Computed values

Crystal & Symmetry & System & Functional & Remark & Result & experimental value \\
\hline
Sb$_2$Te$_3$ & - & ultrathin sheet, -1.6% uniaxial strain along the shortest lattice vector & PET-OMat-S (machine-learned potential) & - & lowest zone-center optical phonon frequency (negative if imaginary) 44.60 cm⁻¹ & - \\
WSiO$_4$ & #216 & - & MACE-MPA-0 (machine-learned potential) & - & atomic volume 23.6 Å³ per atom & - \\
CdHgS$_2$ & #166 & - & MACE-MPA-0 (machine-learned potential) & - & formation energy from the elements -0.23 eV per atom & - \\
gamma′-Fe$_2$Ni$_2$N & - & biaxially strained by -2.4% in the (001) plane & PBEsol & - & magnetization M 1.25 μ_B/atom & - \\
Pt$_5$TlPb & #123 & - & PET-MAD-S 1.6 (machine-learned potential) & - & bulk elastic modulus 145 GPa & - \\
Mg$_2$Br$_3$I & #156 & at p = 2 GPa & PBE+D3(BJ) & - & atomic volume 25.9 Å³ per atom & - \\
Hf3TiO8 & P-4m2 & - & r2SCAN & doubtful: it includes the strain energy of another functional's geometry & formation energy from the elements -3.68 eV per atom & - \\
GaAlP$_2$ & #160 & biaxially strained by -1.5% in the (0001) plane & PBE & - & lattice strain perpendicular to the (0001) planes 0.532 % & - \\
TiGaO$_3$ & #161 & - & LDA & - & magnetization M 0.20 μ_B/atom & - \\
hexagonal Laves phase TiFe$_2$ & - & +3% uniaxial deformation along [11$\bar{2}$0] & PBEsol & - & magnetization M 0.40 μ_B/atom & - \\
ZrTiO$_4$ & #11 & - & PBE & doubtful: the cell's symmetry or starting geometry may have kept it from a lower structure & computed E$_g$ 3.06 eV & ZrTiO4 (alloy, Pbcn): band gap 3.65 eV (diffuse reflectance at room temperature) \\
SnGe$_3$ & #164 & biaxially strained by +1.5% in the (0001) plane & PBEsol & without LO-TO splitting & ω$_{max}$(Γ) 264 cm⁻¹ & - \\
Cu3PSb & P3m1 & at 2 GPa & PBE & - & average DOS within approximately ±0.2 eV of the Fermi level 0.517 states/eV per atom & - \\
SiGe$_5$P$_8$ & #6 & - & PET-MAD-S 1.6 (machine-learned potential) & - & atomic volume 22.9 Å³ per atom & - \\
LiMg$_6$InO$_8$ & #123 & biaxially strained by +0.75% in the (110) plane & LAK & doubtful: it includes the strain energy of another functional's geometry & total energy per atom referenced to zero strain 3.429 meV per atom & - \\
TiMoS2Te2 & P-6m2 & -1.5% biaxial strain in the (0001) plane & LDA & - & atomic volume 20.3 Å³ per atom & - \\
CsV$_4$O$_8$ & #8 & - & r2SCAN & - & magnetization M 0.39 μ_B/atom & - \\
TiSnS4 & P-3m1 & +1.6% biaxial strain in the (0001) plane & PBE+D3(BJ) & - & lattice strain perpendicular to the (0001) planes -1.061 % & - \\
antiperovskite Li$_3$OCl & - & biaxially strained by +0.75% in the (111) plane & r2SCAN & - & computed E$_g$ 5.53 eV & - \\
Ag$_6$ZnSi & #25 & - & WC & - & atomic volume 16.3 Å³ per atom & - \\
WMoS$_2$Se$_2$ & #187 & - & PBE+D3(BJ) & without LO-TO splitting & ω$_{max}$(Γ) 456 cm⁻¹ & - \\
Ni$_4$FeRu$_3$ & #166 & at p = 2.5 GPa & PBE & - & cell length a 5.157 Å; unit cell dimension c 12.62 Å; crystallographic density D$_x$ 10.17 g/cc; mean distance to the closest neighbouring atom 2.577 Å; distance from ruthenium to the closest atom in its first coordination shell 2.577 Å; maximum first-shell bond length around ruthenium 2.579 Å & - \\
Cd$_2$SeTe & #160 & biaxially strained by +1% in the (0001) plane & PET-MAD-S 1.6+D3(BJ) (machine-learned potential) & - & total energy per atom referenced to zero strain 1.253 meV per atom; average of the two in-plane principal stresses (tension taken as positive) 0.653 GPa & - \\
FeNi2Ge & P4/mmm & +1% biaxial strain in the (001) plane & LDA (VWN) & not the ground state & average DOS within approximately ±0.2 eV of the Fermi level 0.874 states/eV per atom; average Fermi velocity 1.835 10⁵ m/s; spin polarisation near the Fermi level -70.54 %; maximum atom-resolved spin moment 2.002 Bohr magnetons & - \\
MnFeTe$_2$ & - & ultrathin sheet, in-plane uniaxial ε = -1%, ⊥ shortest lattice translation & PBEsol & - & computed E$_g$ 0.00 eV & - \\
GePN$_3$ & #38 & - & PBE & doubtful & formation energy from the elements -0.06 eV per atom & - \\
Au$_2$In & #194 & at p = 15 GPa & PBE & - & average DOS within approximately ±0.2 eV of the Fermi level 0.222 states/eV per atom & - \\
HfZrCl8 & P2 & - & PBE+D3(BJ) & - & formation energy from the elements -1.94 eV per atom & - \\
Cd2Ti2P3Cl3 & C2/m & at 6 GPa & PBEsol0 & - & computed E$_g$ 1.20 eV & - \\
rhombohedral KNbO$_3$ & - & - & HSE06@PBE & - & computed E$_g$ 3.99 eV & - \\
Tm$_2$CoGa$_3$ & #194 & - & PBE & - & formation energy from the elements -0.53 eV per atom & - \\
In$_4$P$_2$AsSb & #115 & at p = 4 GPa & MACE-MPA-0 (machine-learned potential) & without LO-TO splitting & ω$_{max}$(Γ) 322 cm⁻¹ & - \\